| Crystal | Space group | Case | measured | Functional | Remark | Result |
|---|---|---|---|---|---|---|
| In2BPSb2 | P3m1 | - | - | PET-OMAD-S (machine-learned potential) | - | elastic stiffness coefficient c44 23.38 GPa; Poisson's ratio (Hill) 0.313; estimated Vickers hardness (empirical correlation) 3.798 GPa; longitudinal wave speed c_L in a polycrystal 4.065 km/s; aggregate shear-wave velocity V_S 2.121 km/s; Debye temperature from elastic wave velocities 240.1 K |
| Fe₂O₃ (iron sesquioxide) | R3̄c | +1.5% biaxial strain in (101̄0), no Poisson relaxation | unstrained Fe2O3 (γ (spinel structure), Fd-3m): saturation moment per atom = 0.472 μB (1.3 to 4.2 K, ballistic magnetisation) | DFT-PBEsol | - | net magnetization 0.40 μB/atom |
| BSb (boron antimonide) | P6̄m2 | - | - | DFT (LDA) | doubtful: the gap is so narrow that the bands may be crossed or inverted | theoretical min. direct gap 0.193 eV |
| ilmenite-type zinc metasilicate | - | +0.75% [11̄00] uniaxial strain | - | DFT-PBE | - | strain energy per atom 0.478 meV atom⁻¹; σ (uniaxial, tension positive) 2.154 GPa |
| Cl₂N₂NbW | Cm | +2.4% biaxial strain in (100), no Poisson relaxation | - | vdW-DF-C09 | - | mean density of states in a window of roughly ±0.2 eV centred on E_F 0.285 states/eV per atom; strain energy per atom 19.64 meV atom⁻¹; average in-plane stress (σ_xx + σ_yy)/2 (tensile > 0) 8.434 GPa |
| Li2Co5Si4O14 | P-1 | - | - | PBE+U | - | net magnetization 0.12 μB/atom |
| NbO₄W | Cmmm | +1% biaxial strain parallel to (001) | - | DFT-PBE | - | volume per atom 11.8 A^3/atom |
| ordered Cd₀.₅Zn₀.₅Se₀.₅Te₀.₅ | R3m | +2.4% biaxial strain parallel to (101̄0) | - | DFT (LDA) | - | lattice parameter c 21.55 Å; mass per unit volume 5.769 g/cm3; average distance from each atom to its closest neighbor 2.562 Å; min. Zn–1NN distance 2.505 Å; longest center-to-vertex distance in the Zn coordination polyhedron 2.622 Å; strain component in the direction normal to (101̄0) -2.363 % |
| Al₂O₆TiY | Imm2 | - | - | DFT-PBE | - | lowest optical-branch frequency at the BZ center (negative for an imaginary mode) 29.85 1/cm |
| PdSi₄TiZr₂ | Pm | -2.4% biaxial strain parallel to (001) | - | DFT-PBE | - | mean density of states in a window of roughly ±0.2 eV centred on E_F 0.540 states/eV per atom; strain energy per atom 11.45 meV atom⁻¹; average in-plane stress (σ_xx + σ_yy)/2 (tensile > 0) -4.666 GPa |
| wurtzite boron nitride | - | -0.75% biaxial strain parallel to (0001) | unstrained BN (F-43m): volume = 5.91 Å³/atom (diffraction) | PET-OMAD-S (machine-learned potential) | - | volume per atom 5.8 A^3/atom |
| GeN₂V | R3̄m | - | - | PET-OMat-S (machine-learned potential) | - | heat of formation -0.14 eV/atom |
| CaCdCo₄O₈ | F4̄3m | under an applied pressure of 20 GPa | - | DFT-PBE | - | electron band mass 0.89 m_0 |
| MoCoSi | F-43m | - | - | DFT-PBEsol | - | net magnetization 0.18 μB/atom |
| I₂Li₄O | - | atomically thin sheet | - | DFT (LDA) | - | theoretical energy gap 4.46 eV |
| ordered Cd₀.₂Zn₀.₈S₀.₈Te₀.₁Se₀.₁ | Pm | -1.5% [100] uniaxial strain | - | DFT-PBEsol | - | volume per atom 21.3 A^3/atom |
| Bi₃N₈V₃ | Pm | +2.4% [100] uniaxial strain | - | DFT-PBE | - | direction-averaged hole mass m_h (harmonic mean) 0.744 m_0; strain energy per atom 1.245 meV atom⁻¹; σ (uniaxial, tension positive) 1.094 GPa |
| InPPt₂Y | P4/nmm | - | - | LDA+SOC | - | mean density of states in a window of roughly ±0.2 eV centred on E_F 0.628 states/eV per atom |
| HfPtS₄ | P2/m | -0.75% biaxial strain parallel to (100) | - | SevenNet-0+D3(BJ) (machine-learned potential) | without LO-TO splitting | highest Γ-point phonon frequency 342 1/cm |
| ordered Ga₀.₂₅Al₀.₇₅As₀.₂₅Sb₀.₇₅ | Cm | - | - | DFT-PBEsol | - | unit cell dimension a 14.15 Å; lattice parameter b 4.273 Å; lattice parameter c 7.392 Å; mass per unit volume 4.461 g/cm3; average distance from each atom to its closest neighbor 2.566 Å; ∠(a, c) of the conventional cell 100.1 degrees |
| KS₃Ta | R3m | - | - | DFT-r2SCAN | - | volume per atom 23.4 A^3/atom |
| HfSSe | C2/m | under an applied pressure of 6 GPa | - | DFT-HSE06 | doubtful: the step to a band edge, which was taken from another method's bands, may not hold here | theoretical energy gap 0.32 eV |
| O₄S₂SnSr₂Zr | I4/m | - | - | AM05 | - | electron band mass 0.36 m_0 |
| Al₄Fe₄GdZn₄ | I4/mmm | - | - | PBE+U | - | unit cell dimension a 8.774 Å; lattice parameter c 4.989 Å |
| As₂K₂Ni | Cmcm | +2.4% biaxial strain parallel to (100) | - | PW91 | - | theoretical energy gap 0.30 eV |
| Ge₂SrZn₂ | I4/mmm | -2% biaxial strain parallel to (001) | - | DFT-r2SCAN | - | volume per atom 19.8 A^3/atom |
| AgCuAl | C2/m | -1.5% biaxial strain in the (001) plane | - | DFT-r2SCAN | doubtful | strain energy per atom 2.473 meV atom⁻¹ |
| CaMnFeP2 | I-4m2 | -1% biaxial strain in the (001) plane | - | DFT-PBE | - | mean density of states in a window of roughly ±0.2 eV centred on E_F 0.880 states/eV per atom; strain energy per atom 2.446 meV atom⁻¹; average in-plane stress (σ_xx + σ_yy)/2 (tensile > 0) -2.546 GPa |
| ordered Ge₀.₅Si₀.₅O₂ | C2 | ordered, space group C2, 75% unlike pairs | - | DFT-HSE06 | - | theoretical energy gap 6.08 eV |
| InScGaAlSe6 | R3 | - | - | SCAN | doubtful | direction-averaged hole mass m_h (harmonic mean) 0.711 m_0 |
| ordered Sc₀.₅In₀.₅N | R3̄m | - | - | DFT-PBE | - | static k value 48.7 |
| Ba2HfZrO6 | P4/mmm | +2.25% uniaxial strain along [001] | - | PET-MAD-S 1.6+D3(BJ) (machine-learned potential) | - | strain energy per atom 6.420 meV atom⁻¹; σ (uniaxial, tension positive) 6.017 GPa |